DFT (LDA) gives ZrCl4 (space group P2/c) a mean atomic volume of 24.7 Å3/atom. When it is measured, the volume is 27.82 Å³/atom (diffraction). DFT-PBEsol predicts that La2Pd2Bi (space group P4/mbm) has a B0 of 81 GPa.